Formula, Symmetry, Functional, Long-wavelength refractive index, High-frequency relative permittivity, 589 nm refractive index, Optical anisotropy Δn in the long-wavelength limit, Birefringence at a wavelength of 589 nm, "E_onset (direct absorption, α = 1/μm) [eV]", experimental value
Bi₂Te₃ (bismuth telluride), "Pnma, #62", r2SCAN shifted to the HSE06 gap + spin-orbit coupling, 5.43, 29.5, 4.45, 1.397, 0.427, 0.46, "Bi2Te3 (R-3m): electronic permittivity 50 (single crystal, along c, infrared optics); Bi2Te3 (phase not stated): refractive index 9.2 (mean over infrared transmission region)"
Ag2FeGeS4, I-42m, r2SCAN shifted to the HSE06 gap, 2.55, 6.53, 2.93, 0.065, 0.195, 2.17, -